Simulation summary

LDA predicts that HfTe<sub>2</sub> [P-3m1, trigonal] has a density of states within about 0.2 eV of the Fermi energy of 0.310 states/eV per atom and a mean carrier speed at the Fermi energy of 5.603 10⁵ m/s.
LDA predicts that Pt3S2Se4 [C2/m] (-1.6% uniaxial strain along [010]) has a density of states within about 0.2 eV of the Fermi energy of 0.157 states/eV per atom.
PBE gives Li<sub>2</sub>N<sub>6</sub>NbOs [R-3, rhombohedral] (on the lattice of Li2NbOsO6) a density of states within about 0.2 eV of the Fermi energy of 0.849 states/eV per atom.
r2SCAN predicts that NdOI [P4/nmm] (at 4 GPa) has a largest local magnetic moment (spin contribution) of 2.674 μ_B.
Experimentally, ClCu2H3O3 (R-3m) has a = 6.827, c = 14.041 Å (diffraction) and a density of 3.75 g/cm³ (paratacamite, calculated from X-ray cell). r2SCAN predicts that ClCu<sub>2</sub>H<sub>3</sub>O<sub>3</sub> [R-3m, rhombohedral] has a lattice constant a of 6.899 Å, a unit-cell parameter c of 13.75 Å, a volumetric mass density of 3.753 g cm⁻³ and an average nearest-neighbor distance of 1.330 Å.
Measurements on unstrained Br3CsV (CsNiCl3 type, P63/mmc) find a = 7.56, c = 6.32 Å. PBEsol predicts that Br<sub>3</sub>CsV [P6<sub>3</sub>/mmc, hexagonal] (-3% biaxial strain in the (0001) plane) has a lattice constant a of 7.236 Å, a unit-cell parameter c of 6.462 Å, a volumetric mass density of 4.801 g cm⁻³, an average nearest-neighbor distance of 2.802 Å, a shortest V–neighbor distance in the first coordination shell of 2.598 Å and a maximum first-shell bond length around vanadium of 2.598 Å.
PET-OMat-S (machine-learned potential) predicts that AgGa<sub>2</sub>S<sub>4</sub> [I4/mmm, tetragonal] has a lowest zone-center optical phonon frequency (negative if imaginary) of -122.7 cm-1.
Experiment gives SiO2 (amorphous) an electron mass of 0.5 m_e (film, tunnelling effective mass, thermally grown thin oxide, Fowler-Nordheim tunnelling). PBE gives SiO2 [Fd-3m] a conduction-band effective mass of 0.59 m₀.